Calculated properties

crystal, space group, method, result, experiment
Ti4InSn, "C2/m, #12", r²SCAN, DOS(EF) (with SOC) 0.64 per eV per atom, -
CsAgBrCl, "P4/nmm, #129", r²SCAN+rVV10, electron band mass 0.32 m₀, -
La6CrO12, "R-3, #148", r²SCAN, conduction-band density-of-states effective mass 18 m₀; effective density of states in the conduction band at 300 K 1.9e+21 cm⁻³; gap to the next-higher conduction band 0.00 eV; hole effective mass mh* 5.1 m₀; hole DOS effective mass 10 m₀; Nv at 300 K 8.1e+20 cm⁻³, -
Nb2V3Cr, R-3m, r²SCAN, Vzz(Nb) -0.49 ×10²¹ V/m²; asymmetry parameter of the electric field gradient at Nb 0.00; Nb quadrupolar coupling constant CQ (absolute value) 3.78 MHz; highest pure quadrupole resonance frequency of niobium 0.630 MHz; Vzz(V) 1.56 ×10²¹ V/m²; asymmetry parameter of the electric field gradient at V 0.29, -
V4CuAlC2, "P-6m2, #187", r²SCAN, unscreened free-electron (Drude) plasma energy 2.95 eV; lowest of the three principal unscreened plasma energies 2.04 eV; first (lowest) plasmon energy 13.46 eV; localised surface plasmon Q factor (−ε1/ε2) for 633 nm light 0.03; total solar absorptance of an opaque surface 44 %; visible light transmittance of a 10 nm film 25 %, -
GdNiAl, "P-62m, #189", r²SCAN, ρλ along the worst axis 29.4 ×10⁻¹⁶ Ω m²; spin polarization of the current 10 %, -
BaCr4Sb2O12, "I4/m, #87", r²SCAN+U, calculated energy gap 3.2 eV, -
Cu2Mo3Se4, "P-1, #2", r²SCAN, volume 20 Å³ per atom, "volume 18.30 Å³/atom (173 K, diffraction)"
ZnB2C8N8 (zinc tetracyanidoborate), "P-3m1, #164", r²SCAN+rVV10 shifted to the HSE06 gap, refractive index in the long-wavelength limit 1.62; electronic dielectric constant 2.62; n at 589 nm 1.64; long-wavelength birefringence 0.014; optical birefringence at 589 nm 0.015; reciprocal dispersive power 51, -
Ca2IrPt3Si4, "P-4m2, #115", r²SCAN, interband part of Im ε(ω) at a photon energy of 3 eV 7.8; interband part of Im ε(ω) at a photon energy of 5 eV 6.6, -
CaPt2Si3, C2/m, r²SCAN, volume 17 Å³ per atom, -
C5H12BaCl2O11P2, C2/m, HSE06, calculated energy gap 6.0 eV, -
ScCrS3, "R-3, #148", r²SCAN shifted to the HSE06 gap, refractive index in the long-wavelength limit 2.92; electronic dielectric constant 8.52; n at 589 nm 3.80; long-wavelength birefringence 0.023; optical birefringence at 589 nm 0.007; photon energy at which the direct absorption coefficient reaches 1 μm⁻¹ 2.04 eV, -
C12H9ClN2O2Ru, "P-1, #2", r²SCAN+rVV10, Cl quadrupolar coupling constant CQ (absolute value) 26.1 MHz; highest pure quadrupole resonance frequency of chlorine 13.1 MHz, -
IrZn4Ga, "C2/c, #15", r²SCAN, Vzz(Ga) -16.1 ×10²¹ V/m²; asymmetry parameter of the electric field gradient at Ga 0.30; Ga quadrupolar coupling constant CQ (absolute value) 66.6 MHz; highest pure quadrupole resonance frequency of gallium 33.8 MHz, -
Na4BaPd3F12, "Im-3, #204", r²SCAN, calculated energy gap 1.9 eV, -
LaAu4Zn2Al, "R-3m, #166", r²SCAN, interband part of Im ε(ω) at a photon energy of 3 eV 9.0; interband part of Im ε(ω) at a photon energy of 5 eV 6.5, -
CaYbInSe4, Pnma, r²SCAN+rVV10, Bader partial charge averaged over Ca sites 1.52 e; Bader partial charge averaged over Yb sites 1.79 e; Bader partial charge averaged over In sites 1.14 e; Bader partial charge averaged over Se sites -1.11 e, -
V5WRu2, I4/mmm, r²SCAN, real part of the dielectric function at 633 nm 7.7; imaginary part of the dielectric constant at a wavelength of 633 nm 29, -
Ni2ZnGa2, "P4/mbm, #127", r²SCAN, CIE 1976 lightness 81; a* (CIELAB colour) -1; CIE b* 9; metric chroma C*ab 9, -
barite-type potassium chlorate(VII), -, r²SCAN, Cl quadrupolar coupling constant CQ (absolute value) 0.356 MHz; highest pure quadrupole resonance frequency of chlorine 0.193 MHz, -
C18H12Br5Fe2N6S6, "R3, #146", r²SCAN+rVV10 shifted to the HSE06 gap, refractive index in the long-wavelength limit 1.89; electronic dielectric constant 3.58; n at 589 nm 1.97; long-wavelength birefringence 0.103; optical birefringence at 589 nm 0.112; photon energy at which the direct absorption coefficient reaches 1 μm⁻¹ 2.41 eV, -
TlU2O6, "Imma, #74", HSE06, size of the largest magnetic moment inside any uranium atomic sphere 0.89 μB, -
Ta3Mn8Al, "P3m1, #156", r²SCAN, DOS(EF) (with SOC) 0.58 per eV per atom; atomisation energy per atom including spin-orbit effects 4.44 eV/atom, -